When WZrS4 (space group P-6m2, hexagonal) is calculated with GFN1-xTB (tight binding) (remark: doubtful: it relaxed to a cell whose proportions differ from the given one's by over 8%), the cell volume per atom is 19.0 Å³/atom. We ran DFT (PBE) on PbGe (space group I-4m2, tetragonal) and found that its DOS near E_F (about ±0.2 eV) is 0.540 states/eV per atom and its average electron speed at the Fermi level is 11.30 10⁵ m/s. When Ge2CO2 (space group I-4m2, tetragonal) (+1% equibiaxial strain in (001), other strain components zero) is calculated with PBE+D3 (remark: without LO-TO splitting), the highest optical phonon frequency at Γ is 749 cm-1. When a sheet of In2SeS is calculated with DFT (PBE), the lattice parameter along the a axis is 3.988 Å, the cell length b is 20.70 Å, the average nearest-neighbour interatomic distance is 2.590 Å, the thickness d from the bottommost to the topmost atom is 5.501 Å, the distance from selenium to the closest atom in its first coordination shell is 2.659 Å and the longest Se–neighbour distance in the first coordination sphere is 2.676 Å. When spinel cadmium aluminate (space group Fd-3m, cubic) (+1.6% axial strain along [001] at fixed cross-section) is calculated with DFT-LDA (remark: doubtful), the hole conductivity effective mass (directional harmonic mean) is 0.964 mₑ. We ran DFT-LDA on table salt (space group P63/mmc, hexagonal) and found that its cell volume per atom is 21.2 Å³/atom. When NaCl (Fm-3m) is measured, the volume is 21.99 Å³/atom (293 K, diffraction). When BiAl10InBa10 (space group Pmm2, orthorhombic) (ε_biax = +0.8% in the (001) plane) is calculated with r2SCAN meta-GGA, the longest Bi–neighbour distance in the first coordination sphere is 3.731 Å and the strain along the (001) plane normal is -0.386 %. When Cr5AgO8 (space group Pmna, orthorhombic) is calculated with PBE+U, the formation enthalpy is -1.90 eV per atom.